Task: estimate the PBEsol result for KScSe2 (R-3m).
Answer: volume 25.4 Å^3/atom

Task: estimate the HISS result for Ca3Zn (Pm-3m).
Answer: volume 34.4 Å^3/atom

Task: estimate the SCAN result for InN (F4̄3m, no. 216).
Answer: calculated energy band gap 0.00 eV
Experiment gives it a band gap of 0.61 eV (zincblende, direct).

Task: estimate the r2SCAN+rVV10 result for AlSiS (R-3m).
Answer: calculated Eg^dir 1.859 eV

Task: estimate the r2SCAN result for SrCaMgAsP (Cmc2₁, no. 36).
Answer: one-third of the trace of the high-frequency dielectric tensor 7.414 and mean long-wavelength refractive index 2.723

Q: What does PBEsol give for Ti₂Ge (I4/mcm, no. 140)?
A: The density of states within about 0.2 eV of the Fermi energy is 0.525 states/eV per atom.

Task: estimate the r2SCAN result for Hf₂PtNiGe₂ (P4̄m2, no. 115) (remark: without LO-TO splitting).
Answer: highest phonon wavenumber at q = 0 (without LO–TO splitting) 240 cm⁻¹

Task: estimate the BEEF-vdW result for Al₂SeSI₂ (P1̄, no. 2).
Answer: volume 36.3 Å^3/atom

Task: estimate the r2SCAN result for YNbO4 (P2/c).
Answer: hole effective mass (harmonic mean over directions) 1.778 mₑ and relative energy vs. the I41/a polymorph 0.400 meV atom⁻¹

Q: What does HSE12s give for ordered Cd₀.₂Hg₀.₈Se₀.₂Te₀.₈ (R3m, no. 160) ((112̄0)-plane biaxial strain: +1.5%)?
A: The calculated energy band gap is 0.00 eV.

Q: What does PBEsol give for Sr2Ru4Ge2AsP (Amm2) (+2% biaxial strain in the (100) plane) (remark: doubtful)?
A: The density of states within about 0.2 eV of the Fermi energy is 0.452 states/eV per atom.

Q: What does PBEsol give for YTiInGa (F4̄3m, no. 216) (remark: not the ground state)?
A: The highest spin magnetic moment among all atomic sites is 0.791 μB.

Task: estimate the HSE06 result for Ba₂LaZrO₆ (C2/m, no. 12) (-2.4% [010] uniaxial strain, lateral dimensions fixed).
Answer: density of states within about 0.2 eV of the Fermi energy 0.769 states/eV per atom, total energy per atom referenced to zero strain 4.914 meV atom⁻¹ and stress along the uniaxial loading direction (positive for tension) -4.104 GPa

Q: What does LDA give for VMo (Pm-3m)?
A: The density of states within about 0.4 eV of the Fermi energy is 0.771 states/eV per atom, the isotropic shear modulus μ (Hill approximation) is 82.69 GPa, the VRH-averaged elastic modulus E is 224.1 GPa, the Γ-point frequency of the computational cell's topmost phonon branch is 306.1 cm⁻¹, the ΔE_mix vs. Im3̄m Mo and Im3̄m V is -131.0 meV atom⁻¹ and the ν_VRH is 0.355.

Q: What does HSE06 give for SrPd5 (P6/mmm)?
A: The volume is 18.8 Å^3/atom.
In the lab, it shows a volume of 18.37 Å³/atom (diffraction).

Q: What does r2SCAN give for Ag2In3Sn (Fmm2)?
A: The density of states within about 0.4 eV of the Fermi energy is 0.340 states/eV per atom.